Computed values

- As2KO8Sb (space group P-3, trigonal): DFT-r2SCAN net spin moment 0.00 Bohr magnetons per atom
- AuF4K (space group I41/a, tetragonal): DFT-PBE heat of formation -1.76 eV/atom
- As6LaMg6Na3 (space group R-3, rhombohedral): DFT-r2SCAN net spin moment 0.00 Bohr magnetons per atom
- CsYMgTe3 (space group Cmcm): DFT-r2SCAN volume 38.4 Å³/atom
- Cl3NbO (space group P-421m, tetragonal), spin polarization neglected: r²SCAN+rVV10 calculated band gap 3.16 eV
- CrSbSe3 (space group Pnma, orthorhombic): DFT-r2SCAN maximum magnetic moment on an individual atom 2.93 Bohr magnetons, magnetization 0.29 T, FM stabilisation energy against the most favourable competing order 2 meV per magnetic atom [observed: net moment 0.6 μB/atom (at 1.8 K, by magnetometry, on a polycrystal)]
- NO2 (space group R3m, rhombohedral): DFT-r2SCAN mass density 1.93 g/cm³, decomposition energy (negative if stable) 109 meV atom⁻¹, cohesive energy (E_coh) 3.56 eV/atom [observed: NO2 (solid, Im-3): density 1.979 g/cm³ (78 K)]
- Au2CaZn (space group Cmcm, orthorhombic): DFT-r2SCAN net spin moment 0.00 Bohr magnetons per atom
- AgLiO4V (space group I212121, orthorhombic): DFT-r2SCAN (remark: the magnetic order is undecided) maximum magnetic moment on an individual atom 0.46 Bohr magnetons, magnetization 0.14 T, FM stabilisation energy against the most favourable competing order 0.9 meV per magnetic atom
- Co2K5S6 (space group C2/m, monoclinic): DFT-PBE heat of formation -0.80 eV/atom
- As4Fe5Mn3 (space group P4mm, tetragonal): DFT-r2SCAN net spin moment 0.82 Bohr magnetons per atom
- CrMoO3 (space group R-3, rhombohedral): r²SCANh heat of formation -2.17 eV/atom
- LiLuTe2 (space group P-421m, tetragonal): DFT-HSE06 calculated band gap 1.61 eV
- Tl2AuSbSe3 (space group P213): r²SCAN+rVV10 mass density 7.70 g/cm³, cohesive energy (E_coh) 3.01 eV/atom
- Cu3KTe2 (space group R-3m, rhombohedral), spin polarization neglected: HSE06+D3 calculated band gap 1.23 eV
- ScAlB (space group P-3m1): DFT-r2SCAN maximum magnetic moment on an individual atom 0.13 Bohr magnetons, magnetization 0.09 T, magnitude of the spin polarization at the Fermi level 3 %, FM stabilisation energy against the most favourable competing order 5 meV per magnetic atom
- LaZrSn (space group I4/mmm): DFT-PBE net spin moment 0.32 Bohr magnetons per atom
- Be13Zr (space group Fm-3c, cubic): r²SCAN+rVV10 net spin moment 0.00 Bohr magnetons per atom
- KAu3Po2 (space group P-3m1): r²SCAN+rVV10 heat of formation -0.18 eV/atom
- B6Mn2Re (space group Cmcm, orthorhombic): DFT-PBE heat of formation -0.36 eV/atom
- LiAlO2 (space group Pna21): DFT-PBE calculated band gap 4.91 eV
- Mg3NSb (space group P63/mmc, hexagonal): DFT-HSE06 calculated band gap 0.45 eV [observed: Mg3NSb (Pm-3m): smallest direct gap 1.3 eV (film, 295 K, optical absorption onset)]
- F5Mn2 (space group C2/c, monoclinic): DFT-r2SCAN mass density 3.69 g/cm³, decomposition energy (negative if stable) -8 meV atom⁻¹, cohesive energy (E_coh) 4.42 eV/atom [observed: F5Mn2 (phase not stated): density 3.93 g/cm³ (powder, X-ray density from the cell, X-ray diffraction)]
- AlCdSc2 (space group Fm-3m, cubic): DFT-r2SCAN mass density 4.61 g/cm³, cohesive energy (E_coh) 3.57 eV/atom, density of states at the Fermi energy 0.74 per eV per atom
- BGa2Ir3Mn3 (space group P-62m, hexagonal): DFT-r2SCAN net spin moment 1.37 Bohr magnetons per atom
- Cl3CoLi (space group R3c, rhombohedral): DFT-r2SCAN calculated direct band gap 1.69 eV
- EuF3Li (space group R-3c, rhombohedral): DFT-PBEsol energy to promote an f electron to empty band states (Hubbard-I limit) 3.4 eV
- MgO: DFT-HSE06 calculated direct band gap 6.54 eV [observed: band gap 7.8 eV (rock-salt, approximate)]
- Co2Cs5O8 (space group C2/m, monoclinic): r²SCAN+U mass density 4.37 g/cm³, decomposition energy (negative if stable) 43 meV atom⁻¹
- Mn2CrSi (space group Fm-3m): DFT-PBE net spin moment 0.00 Bohr magnetons per atom
- AuCsTe (space group Pmma, orthorhombic): r²SCAN+rVV10 net spin moment 0.00 Bohr magnetons per atom
- CsMn2O8P2 (space group I-4, tetragonal): DFT-r2SCAN calculated band gap 0.45 eV